First-principles data

With r2SCAN meta-GGA, we obtain for the (11-1) surface of PtP2O7 (P21/c) (ending in O over O (out of 3 O), O, P, PO2, O, 2 O (out of 3 O) and O) a specific surface energy of 1.35 J m⁻².
Calculations on the (0001) surface of Ba4Ta2O9 (P63/m) (ending in half a plane of Ba over 3 O) with r2SCAN meta-GGA yield a specific surface energy of 0.66 J m⁻².
Calculations on Mn3Au11 (001) (C2/m, #12) (terminated by a half layer of Au over Au, Mn, Au, Au, Au, Au, Mn, Au, Au, Au and Mn) with r2SCAN meta-GGA yield a work function φ of 4.78 eV.
Calculations on Si-site In (In_Si) in alpha-Si3N4 (6c site at fractional coordinates (0.08, 0.51, 0), growth optimized for forming this defect) with r²SCAN with HSE06 band edges (remark: further charges may be stable) yield a formation energy E_f of the defect with charge +1 for a Fermi level at the top of the valence band of 4.14 eV, a formation energy E_f of the defect with charge 0 for a Fermi level at the top of the valence band of 4.53 eV and a formation energy E_f of the defect with charge -1 for a Fermi level at the top of the valence band of 5.53 eV.
With r2SCAN meta-GGA, we obtain for TiNbIr2 (100) (P4/mmm, #123) (terminated by a half layer of Ir over TiNb) a work function φ of 4.20 eV.
Calculations on Y-site Ca (Ca_Y) in Y2(CN2)3 (R-3c, #167) (in equilibrium with the host's decomposition products) with r²SCAN with HSE06 band edges (remark: further charges may be stable) yield a formation energy E_f of the defect with charge 0 for a Fermi level at the top of the valence band of 2.52 eV and a formation energy E_f of the defect with charge -1 for a Fermi level at the top of the valence band of 3.74 eV.
With r2SCAN meta-GGA, we obtain for Heusler Ni2MnGe (110) (Fm-3m, #225) (terminated by Ni2MnGe over Ni2MnGe) a work function φ of 4.55 eV.
Calculations on La on Pt's site in La2ZnPtO6 (P21/c) with HSE06 hybrid DFT (remark: further charges may be stable) yield a (0/−1) charge transition level above the VBM of 0.37 eV and a (0/−1) charge transition level below the CBM of 2.97 eV.
With r2SCAN meta-GGA, we obtain for CoIn3 (111) (P4_2/mnm, #136) (terminated by 2 In over Co) a work function φ of 4.26 eV.
Calculations on Sn-site Sb (Sb_Sn) in SnB2O3F2 (P31m, #157) with r²SCAN+rVV10 with HSE06 band edges (remark: further charges may be stable) yield a spectral width of the emission at room temperature (h⁺ capture, initial q = 0) of 0.80 eV.
With r²SCAN+rVV10, we obtain for SiSe2 (P2_1/c, #14) a volume per atom of 27.1 Å^3/atom. Experiment gives SiSe2 (Ibam) a volume of 28.25 Å³/atom (diffraction).
Calculations on migration of the Pt interstitial in corundum Al2O3 (doubly positive, unpaired electrons: 2) with HSE06 hybrid DFT (remark: If the spin changes on the way, to 0 unpaired electrons, the barrier in r2SCAN could be as low as 1.50 eV; If the spin changes on the way, to 0 unpaired electrons, the barrier in HSE06 could be as low as 1.47 eV; this method missed its lab check) yield a migration energy Em for 3D transport of 2.62 eV.
With r²SCAN+rVV10 with HSE06 band edges, we obtain for H in an interstitial position (H_i) in α-GeS (remark: further charges may be stable) a (+1/−1) charge transition level above the VBM of 1.02 eV and a (+1/−1) charge transition level below the CBM of 0.67 eV.
Calculations on Te on the Al site (Te_Al) in Al2TeSe2 (I4_1md, #109) with r²SCAN+rVV10 with HSE06 band edges (remark: further charges may be stable) yield a FWHM at room temperature of the luminescence from electron capture by a centre of charge 0 of 0.41 eV.
Calculations on Se-site N (N_Se) in In2TeSe4 (I4/m, #87) with r²SCAN+rVV10 with HSE06 band edges yield a number of unpaired electrons (q = +1) of 0.00, a number of unpaired electrons (q = 0) of 1 and a number of unpaired electrons (q = -1) of 0.00.
With r²SCAN with HSE06 band edges, we obtain for O-site Cl (Cl_O) in GeTa2O6 (Cc, #9) (4a (0.42, 0.42, 0.08)) a spectral width of the emission at room temperature (h⁺ capture, initial q = 0) of 0.63 eV.